Calculated properties

| Crystal | Symmetry | System | Functional | Remark | Result | experiment |
|---|---|---|---|---|---|---|
| Na2SiAs2 (010) | No. 72 | atoms: as cut | band alignment in G0W0 (on r2SCAN's bands) | - | ionization energy (G0W0) 4.28 eV; EA (G0W0) 2.57 eV | - |
| NaMgAs | P4/nmm | (001) surface | band alignment in G0W0 (on r2SCAN's bands) | - | ionization energy (G0W0) 3.89 eV; depth of the G0W0 conduction band minimum below the vacuum level at the most stable surface 1.50 eV | - |
| LiBiO2 (001) | No. 129 | - | band alignment in G0W0 (on r2SCAN's bands) | the crystal distorts in a learned potential | ionization energy (G0W0) 5.02 eV; EA (G0W0) 3.38 eV | - |
| La2GaN3 (010) | No. 15 | - | band alignment in G0W0 (on r2SCAN's bands) | about 1.5 eV more on a face of like energy | ionization energy (G0W0) 3.04 eV; depth of the G0W0 conduction band minimum below the vacuum level at the most stable surface 0.37 eV | - |
| cubic gallium phosphide (110) | - | - | band alignment in G0W0 (on r2SCAN's bands) | - | ionization energy (G0W0) 6.16 eV; depth of the G0W0 conduction band minimum below the vacuum level at the most stable surface 3.75 eV | ionisation energy 6.01 eV ((110) face), electron affinity 3.45 eV (single crystal, (110) face, cleaved surface, approximate preliminary value, photoemission) |
| Ga7AlO12 | P-1 | (110) surface | band alignment in G0W0 (on r2SCAN's bands) | - | ionization energy (G0W0) 8.71 eV; depth of the G0W0 conduction band minimum below the vacuum level at the most stable surface 3.47 eV | - |
| rhombohedral aluminum carbide (0001) | - | - | band alignment in G0W0 (on r2SCAN's bands) | - | ionization energy (G0W0) 4.96 eV; EA (G0W0) 2.58 eV | - |
| Bi2Ge2Se5 (0001) | No. 164 | - | band alignment in G0W0 (on r2SCAN's bands) | the crystal distorts in a learned potential | ionization energy (G0W0) 5.72 eV; EA (G0W0) 5.07 eV; Ev(CdTe) − Ev (G0W0, lowest-energy facet) -0.57 eV; minimum carrier injection barrier from CdTe in G0W0 -0.58 eV; ΔEc relative to CdTe (G0W0, most stable surface) -0.58 eV | - |
| pyroxene-type BiGaO3 (010) | - | - | band alignment in G0W0 (on r2SCAN's bands) | about 1.7 eV more on a face of like energy | ionization energy (G0W0) 5.87 eV; EA (G0W0) 2.38 eV; Ev(GaAs) − Ev (G0W0, lowest-energy facet) 0.13 eV | - |
| PbSn4Te5 (10-110) | No. 166 | - | band alignment in G0W0 (on r2SCAN's bands) | - | ionization energy (G0W0) 4.49 eV; depth of the G0W0 conduction band minimum below the vacuum level at the most stable surface 4.14 eV | - |
| Bi2SeS2 (100) | No. 62 | - | band alignment in G0W0 (on r2SCAN's bands) | - | ionization energy (G0W0) 6.19 eV; depth of the G0W0 conduction band minimum below the vacuum level at the most stable surface 4.38 eV | - |
| Ag3PTe4 | Pmn21 | (010) surface | band alignment in G0W0 (on r2SCAN's bands) | - | ionization energy (G0W0) 5.31 eV; depth of the G0W0 conduction band minimum below the vacuum level at the most stable surface 4.79 eV | - |
| K2WO4 (dipotassium tungstate) | No. 12 | (20-1)-oriented surface, atoms: as cut, against: water | band alignment in G0W0 (on r2SCAN's bands) | - | ionization energy (G0W0) 6.17 eV; EA (G0W0) -1.20 eV; G0W0 driving force for photocatalytic hydrogen evolution at pH 7 5.23 eV; E(O2/H2O) − E_VBM (G0W0, pH 7) 0.91 eV; G0W0 limiting driving force for water splitting at pH 7 0.91 eV | - |
| TbSeBr (010) | No. 59 | - | band alignment in G0W0 (on r2SCAN's bands) | 4f levels left out | ionization energy (G0W0) 7.24 eV; EA (G0W0) 3.20 eV | - |
| CaBi2Te4 | R-3m | (0001) surface | band alignment in G0W0 (on r2SCAN's bands) | - | ionization energy (G0W0) 5.61 eV; EA (G0W0) 4.46 eV; G0W0 valence band offset Ev(Si) − Ev(material) for the most stable surface -0.32 eV; minimum band offset relative to Si (G0W0) -0.32 eV; G₀W₀ quasiparticle conduction-band discontinuity at the lowest-energy face with respect to Si 0.16 eV | - |
| Bi2GeO5 | Cmc21 | (310) surface | band alignment in G0W0 (on r2SCAN's bands) | - | ionization energy (G0W0) 7.75 eV; depth of the G0W0 conduction band minimum below the vacuum level at the most stable surface 3.60 eV | - |